Computed values

## ordered Hf₀.₅Zr₀.₂₅Ti₀.₂₅O₂ (space group No. 25), nitrogen incorporated on the oxygen sublattice (site 6 of 8), x_N = 12.5%
r2SCANh results
remark: doubtful
computed widest DOS gap near the Fermi level E_F: 1.091 eV

## double perovskite strontium nickel tungstate (space group No. 87)
GGA-PBEsol results
computed widest DOS gap near the Fermi level E_F: 0.675 eV
computed highest occupied to lowest unoccupied eigenvalue gap: 0.675 eV
measured: optical gap = 3.17 eV (from a Tauc plot for direct transitions, at room temperature, by diffuse reflectance, on a powder)

## MgCd2S2Se (space group P3m1)
HSEsol results
computed widest DOS gap near the Fermi level E_F: 1.911 eV
computed highest occupied to lowest unoccupied eigenvalue gap: 1.911 eV

## Li₂HfWO₆ (space group No. 146), lead incorporated on the lithium sublattice (3-fold site), 1/8 substitution
GGA-PBEsol results
computed widest DOS gap near the Fermi level E_F: 2.101 eV
computed highest occupied to lowest unoccupied eigenvalue gap: 0.000 eV

## ordered Al₀.₂₅Ga₀.₇₅P (space group No. 215)
r²SCAN results
computed widest DOS gap near the Fermi level E_F: 1.909 eV
computed highest occupied to lowest unoccupied eigenvalue gap: 1.909 eV

## Si₁₂CN₁₅ (space group No. 6)
HSE06@PBE results
computed widest DOS gap near the Fermi level E_F: 3.216 eV
computed highest occupied to lowest unoccupied eigenvalue gap: 1.894 eV
largest single-site spin moment (m_max): 0.224 Bohr magnetons

## LaN₃O₆ (space group No. 160), carbon incorporated on the nitrogen sublattice, x_C = 16.7%
GGA-PBE results
computed widest DOS gap near the Fermi level E_F: 1.096 eV
computed highest occupied to lowest unoccupied eigenvalue gap: 1.096 eV

## TaNbO₅ (space group No. 6), nitrogen incorporated on the oxygen sublattice (site 3 of 5), x_N = 20%
GGA-PBEsol results
remark: doubtful: the moment doesn't fit the electron count, so bands are partly filled on this k-mesh
computed widest DOS gap near the Fermi level E_F: 0.422 eV
computed highest occupied to lowest unoccupied eigenvalue gap: 0.000 eV